Simulation summary

Crystal & Space group & Case & measured & Method & Remark & Result \\
\hline
monoclinic nickel hexathiohypodiphosphate & C2/m, #12 & under biaxial strain of +1.5% in the (001) plane & unstrained NiPS3 (monoclinic layered, C2/m): highest zone-centre phonon 588 cm⁻¹ (Raman spectroscopy) & rVV10 & without LO-TO splitting & highest zone-center phonon frequency 521 cm-1 \\
α-stannous sulfide & - & - & Debye temperature 270 K (orthorhombic, 80 K) & DFT (LDA) & - & elastic Debye temperature 263.8 K \\
VGeSn & Fdd2 & - & - & SevenNet-l3i5 (machine-learned potential) & - & volume 17.8 Å³/atom \\
tetragonal dihafnium nitride & P4$_{2}$/mnm, #136 & under biaxial strain of +1% in the (001) plane & - & DFT-PBEsol & - & strain normal to the (001) plane -0.510 % \\
tetragonal Co$_{2}$FePt$_{2}$ & I4/mmm, #139 & - & - & WC & - & net magnetic moment 1.43 μB/atom \\
trigonal S$_{3}$SeSnTi & P3m1, #156 & - & - & PBE+D3(BJ) & - & lattice constant a 3.558 Å; lattice constant c 11.57 Å; density 4.473 g/cm³; mean distance to the nearest neighbour 2.517 Å; shortest distance from Se to its first shell of neighbours 2.591 Å; longest distance from Se to its first shell of neighbours 2.591 Å \\
trigonal GeSSe$_{3}$Sn & P3m1, #156 & - & - & TASK & - & computed band gap 0.72 eV \\
hafnium(IV) oxide & - & nanosheet & - & DFT-PBE & - & lattice constant a 3.239 Å; mean distance to the nearest neighbour 2.104 Å; height between the outermost atoms 1.929 Å; shortest distance from O to its first shell of neighbours 2.104 Å; longest distance from O to its first shell of neighbours 2.104 Å \\
3C-carborundum & - & under biaxial strain of +1% in the (111) plane & unstrained SiC (F-43m): volume 10.35 Å³/atom (diffraction) & DFT-PBEsol & - & volume 10.5 Å³/atom \\
hexagonal close-packed elemental potassium & - & - & K (Im-3m): volume 75.62 Å³/atom (diffraction) & DFT-PBEsol & - & volume 71.0 Å³/atom \\
Cu & Fm-3m & - & shear modulus 48.3 GPa (fcc), Young's modulus 129.8 GPa (fcc), C11 168.4 GPa (fcc), C12 121.4 GPa (cubic, single crystal, 298 K), C44 75.4 GPa (cubic, single crystal, 298 K), Poisson's ratio 0.33 (fcc, approximate) & EAM (force field) & - & shear modulus (Hill average) 47.96 GPa; Young's modulus (Hill average) 128.9 GPa; elastic constant C11 170.0 GPa; elastic constant C12 121.8 GPa; elastic constant C44 75.80 GPa; Poisson's ratio (Hill average) 0.344 \\
tetragonal HfS$_{8}$Sn$_{3}$ & P$\bar{4}$m2, #115 & - & - & r²SCAN+D3(BJ) & - & lattice constant a 4.230 Å; lattice constant c 15.05 Å; density 4.877 g/cm³; mean distance to the nearest neighbour 2.467 Å; shortest distance from Hf to its first shell of neighbours 2.422 Å; longest distance from Hf to its first shell of neighbours 2.422 Å \\